compound, symmetry, system, theory, remark, result, measured
Al2NiCo, P4/mmm, under 16 GPa pressure, LDA, -, density of states within about 0.2 eV of the Fermi level 0.498 states/eV per atom; mean Fermi velocity 4.205 10⁵ m/s, -
anatase-type SnO2, -, "under biaxial strain of +2.4% in the (001) plane, other dimensions fixed", PBEsol, -, static permittivity 11, unstrained SnO2 (P42/mnm): static permittivity = 9 (ceramic)
Bi2S3, -, ultrathin sheet, WC, -, electron affinity 5.6 eV, -
Zr4HfO10, I4/m, biaxially strained by -1.5% in the (001) plane, PBEsol, -, strain normal to the (001) plane 0.611 %, -
AlCuOSe, Pmm2, -, PBE+D3(BJ), -, mean Fermi velocity 3.726 10⁵ m/s, -
Ni7Pd, C2/m, -, PET-OMat-S (machine-learned potential), -, volume 11 Å³/atom, -
La2K2SiC3O12, Pm, -, PBEsol, -, lattice constant a 6.334 Å; lattice constant b 5.291 Å; lattice constant c 8.294 Å; density 3.656 g/cm³; mean distance to the nearest neighbour 1.604 Å; β of the conventional cell 90.23 °, -
orthorhombic PtSi, Pnma, -, r²SCAN, -, density of states within about 0.2 eV of the Fermi level 0.229 states/eV per atom, -
MoS2, -, "sheet, +0.8% uniaxial strain in its plane, at right angles to a shortest lattice vector", LDA, -, electron affinity 4.2 eV, -
CdAg2Au, P3m1, -, PET-OMat-S (machine-learned potential), -, energy of formation 0.0 eV/atom, -
InI, -, ultrathin sheet, revPBE, -, mean in-plane Young's modulus of the sheet 10.92 N/m, -
KTlAl2F8, Cmmm, -, PBEsol, -, lattice constant a 7.197 Å; lattice constant b 7.198 Å; lattice constant c 6.262 Å; density 4.601 g/cm³; mean distance to the nearest neighbour 1.987 Å, -
CoRhRuTa, Pmmm, -, PBEsol, -, energy of formation -0.3 eV/atom, -
PbSi4C3Ge2, I-4m2, -, PBEsol, -, density of states within about 0.2 eV of the Fermi level 0.121 states/eV per atom, -
HgCd3Mg2Te6, Cm, biaxially strained by +1% in the (100) plane, PBE, -, lattice constant a 20.00 Å; lattice constant b 4.719 Å; lattice constant c 9.414 Å; density 5.200 g/cm³; mean distance to the nearest neighbour 2.846 Å; shortest distance from Te to its first shell of neighbours 2.826 Å, -
GaB2N3, C2/m, -, r2SCAN+rVV10, -, mean distance from the Ga site to its 3 nearest neighbours 1.790 Å, -
SnSiO4, F-43m, -, SevenNet-0+D3(BJ) (machine-learned potential), -, volume 23 Å³/atom, -
rhombohedral TiCdO3, -, biaxially strained by +2% in the (0001) plane, GLLB-SC, -, calculated band gap 5.2 eV, "TiCdO3 (R-3): band gap = 3.98 eV (film, 125.07 nm, UV-Vis transmission)"
MgZnO2, P3m1, -, PBEsol, -, lattice constant a 3.263 Å; lattice constant c 15.40 Å; density 4.269 g/cm³; mean distance to the nearest neighbour 1.972 Å, -
Ta2SrBa3O9, P63/mmc, biaxially strained by -1.6% in the (10-10) plane, r²SCAN, -, lattice constant c 15.64 Å; density 6.802 g/cm³; mean distance to the nearest neighbour 2.156 Å; shortest distance from Ba to its first shell of neighbours 2.767 Å; longest distance from Ba to its first shell of neighbours 3.086 Å, "unstrained Ta2SrBa3O9 (P63/mmc): a = 6.079, c = 15.32 Å (diffraction)"
MoWS2Se2, P3m1, "under biaxial strain of +1% in the (0001) plane, other dimensions fixed", PBE+D3(BJ), "doubtful: the k-points may have missed a band edge, or a crossing of bands", mean electron mass 0.56 m_e, -
ZrPbO3, P4mm, biaxially strained by +0.75% in the (001) plane, HSE06@PBE, -, calculated smallest direct gap 3.610 eV, -
Zn2Mg3O5, R-3m, -, MACE-MPA-0 (machine-learned potential), without LO-TO splitting, top optical phonon 565 cm-1, -
InScY2N4, I-4m2, "under biaxial strain of +4.5% in the (001) plane, other dimensions fixed", PW91, -, mean electron mass 0.38 m_e, -
hexagonal MgRbF3, -, -, PBE0@PBE, -, calculated smallest direct gap 10.05 eV, -
SnSi4C5, R3m, -1.6% uniaxial deformation along [1-100], PBEsol, -, "energy relative to the unstrained cell 3.620 meV/atom; uniaxial stress, positive in tension -6.289 GPa", -
In2Cs2Br3F3, R3m, -, PBE0, -, calculated band gap 4.0 eV, -
HfN, P63/mmc, +1.6% uniaxial strain along [0001], PBEsol, -, density of states within about 0.2 eV of the Fermi level 0.288 states/eV per atom, -
zinc-blende GaP, -, -, r²SCAN, -, Poisson's ratio (Hill average) 0.243; Vickers hardness (empirical estimate) 8.466 GPa; longitudinal speed of sound in a polycrystal 6.374 km/s; transverse speed of sound in a polycrystal 3.713 km/s; elastic Debye temperature 447.6 K, "Poisson's ratio = 0.305 (298 K), Knoop hardness = 9.5 GPa, longitudinal speed of sound = 6.32 km/s (298 K), transverse speed of sound = 3.75 km/s, Debye temperature = 460 K (cubic)"
antifluorite Mg2Sn, Fm-3m, -, PET-OMAD-S (machine-learned potential), -, shear modulus (Hill average) 21.65 GPa; Young's modulus (Hill average) 55.63 GPa; elastic constant C11 66.41 GPa; elastic constant C12 31.42 GPa; elastic constant C44 24.96 GPa; Poisson's ratio (Hill average) 0.285, "shear modulus = 34.2 GPa (Voigt average from measured stiffnesses), C11 = 82.4 GPa (300 K), C12 = 20.8 GPa (300 K), C44 = 36.6 GPa (300 K)"
ZnCdMg2S4, I-42m, -, PET-MAD-S 1.6 (machine-learned potential), -, volume 22 Å³/atom, -
VHfO4, I-4m2, biaxially strained by -3% in the (001) plane, PET-OMat-S (machine-learned potential), -, "energy relative to the unstrained cell 18.73 meV/atom; mean in-plane stress, positive in tension -7.562 GPa", -